Computed values

crystal; symmetry; system; method; result; observed
BaPbF4; R-3m; -; r2SCAN, harmonic; "lowest Γ-point optical phonon frequency (r2SCAN, negative if imaginary) 43 1/cm; highest Γ-point phonon frequency without LO-TO splitting (r2SCAN) 297 1/cm; minimum r2SCAN phonon frequency at cell-doubling zone-boundary points (negative if imaginary) 25 1/cm; softest unstable phonon frequency calculated with the r2SCAN functional (negative, or 0 if there is none) 0 1/cm; phonon cutoff frequency from r2SCAN 338 1/cm; r²SCAN mean phonon frequency 165 1/cm"; -
KP8; P1; -; r2SCAN+rVV10, harmonic; "lowest Γ-point optical phonon frequency (r2SCAN, negative if imaginary) 33 1/cm; highest Γ-point phonon frequency without LO-TO splitting (r2SCAN) 500 1/cm; minimum r2SCAN phonon frequency at cell-doubling zone-boundary points (negative if imaginary) 18 1/cm; softest unstable phonon frequency calculated with the r2SCAN functional (negative, or 0 if there is none) 0 1/cm; phonon cutoff frequency from r2SCAN 501 1/cm; r²SCAN mean phonon frequency 263 1/cm"; -
HfAuAl; Pnma; element: Au; r2SCAN, harmonic; "lowest Γ-point optical phonon frequency (r2SCAN, negative if imaginary) 63 1/cm; highest Γ-point phonon frequency without LO-TO splitting (r2SCAN) 345 1/cm; minimum r2SCAN phonon frequency at cell-doubling zone-boundary points (negative if imaginary) 47 1/cm; softest unstable phonon frequency calculated with the r2SCAN functional (negative, or 0 if there is none) 0 1/cm; phonon cutoff frequency from r2SCAN 350 1/cm; r²SCAN mean phonon frequency 160 1/cm"; -
Cs3AgO; P63/mmc; element: Ag; r2SCAN, harmonic; "lowest Γ-point optical phonon frequency (r2SCAN, negative if imaginary) 23 1/cm; highest Γ-point phonon frequency without LO-TO splitting (r2SCAN) 312 1/cm; minimum r2SCAN phonon frequency at cell-doubling zone-boundary points (negative if imaginary) 11 1/cm; softest unstable phonon frequency calculated with the r2SCAN functional (negative, or 0 if there is none) 0 1/cm; phonon cutoff frequency from r2SCAN 312 1/cm; r²SCAN mean phonon frequency 84 1/cm"; -
Li2HgAl; P4/mmm; -; r2SCAN, harmonic; "lowest Γ-point optical phonon frequency (r2SCAN, negative if imaginary) 72 1/cm; highest Γ-point phonon frequency without LO-TO splitting (r2SCAN) 401 1/cm; minimum r2SCAN phonon frequency at cell-doubling zone-boundary points (negative if imaginary) -137 1/cm; softest unstable phonon frequency calculated with the r2SCAN functional (negative, or 0 if there is none) -137 1/cm; phonon cutoff frequency from r2SCAN 406 1/cm"; -
LuPdSn; P-62m; element: Sn; r2SCAN, harmonic; "lowest Γ-point optical phonon frequency (r2SCAN, negative if imaginary) 79 1/cm; highest Γ-point phonon frequency without LO-TO splitting (r2SCAN) 183 1/cm; minimum r2SCAN phonon frequency at cell-doubling zone-boundary points (negative if imaginary) 17 1/cm; softest unstable phonon frequency calculated with the r2SCAN functional (negative, or 0 if there is none) 0 1/cm; phonon cutoff frequency from r2SCAN 199 1/cm; r²SCAN mean phonon frequency 112 1/cm"; -
Sr3WO4F4; P-43m; -; r2SCAN, harmonic; "lowest Γ-point optical phonon frequency (r2SCAN, negative if imaginary) 74 1/cm; highest Γ-point phonon frequency without LO-TO splitting (r2SCAN) 903 1/cm; minimum r2SCAN phonon frequency at cell-doubling zone-boundary points (negative if imaginary) 49 1/cm; softest unstable phonon frequency calculated with the r2SCAN functional (negative, or 0 if there is none) 0 1/cm; phonon cutoff frequency from r2SCAN 905 1/cm; r²SCAN mean phonon frequency 285 1/cm"; -
molybdenum sulfoselenide (MoSeS); P3m1; -; r2SCAN+rVV10, harmonic; "lowest Γ-point optical phonon frequency (r2SCAN, negative if imaginary) 10 1/cm; highest Γ-point phonon frequency without LO-TO splitting (r2SCAN) 462 1/cm; minimum r2SCAN phonon frequency at cell-doubling zone-boundary points (negative if imaginary) -259 1/cm; frequency of the most unstable phonon mode in r2SCAN with van der Waals corrections (negative, or 0 if none is unstable) -259 1/cm; phonon cutoff frequency from r2SCAN 462 1/cm"; MoSeS (Janus 2H-type monolayer, P3m1): highest zone-centre phonon = 444 cm⁻¹ (monolayer, 10 K, Raman)
KSrAs; P63/mmc; element: Sr; r2SCAN, harmonic; "lowest Γ-point optical phonon frequency (r2SCAN, negative if imaginary) 74 1/cm; highest Γ-point phonon frequency without LO-TO splitting (r2SCAN) 154 1/cm; minimum r2SCAN phonon frequency at cell-doubling zone-boundary points (negative if imaginary) 20 1/cm; softest unstable phonon frequency calculated with the r2SCAN functional (negative, or 0 if there is none) 0 1/cm; phonon cutoff frequency from r2SCAN 185 1/cm; r²SCAN mean phonon frequency 108 1/cm"; -
LiSr2CuH6; Pm-3m; -; r2SCAN+rVV10, harmonic; "lowest Γ-point optical phonon frequency (r2SCAN, negative if imaginary) 15 1/cm; highest Γ-point phonon frequency without LO-TO splitting (r2SCAN) 1267 1/cm; minimum r2SCAN phonon frequency at cell-doubling zone-boundary points (negative if imaginary) -38 1/cm; softest unstable phonon frequency calculated with the r2SCAN functional (negative, or 0 if there is none) -38 1/cm; phonon cutoff frequency from r2SCAN 1267 1/cm"; -
TiS2; R-3m; -; r2SCAN+rVV10, harmonic; "lowest Γ-point optical phonon frequency (r2SCAN, negative if imaginary) 131 1/cm; highest Γ-point phonon frequency without LO-TO splitting (r2SCAN) 378 1/cm; minimum r2SCAN phonon frequency at cell-doubling zone-boundary points (negative if imaginary) -53 1/cm; largest-magnitude imaginary phonon wavenumber from r2SCAN (written as a negative number, 0 if there is none) -53 1/cm; phonon cutoff frequency from r2SCAN 399 1/cm"; -
K6NaAuSe3; P63mc; element: K; r2SCAN+rVV10, harmonic; "lowest Γ-point optical phonon frequency (r2SCAN, negative if imaginary) 35 1/cm; highest Γ-point phonon frequency without LO-TO splitting (r2SCAN) 237 1/cm; minimum r2SCAN phonon frequency at cell-doubling zone-boundary points (negative if imaginary) 18 1/cm; softest unstable phonon frequency calculated with the r2SCAN functional (negative, or 0 if there is none) 0 1/cm; phonon cutoff frequency from r2SCAN 242 1/cm; r²SCAN mean phonon frequency 103 1/cm"; -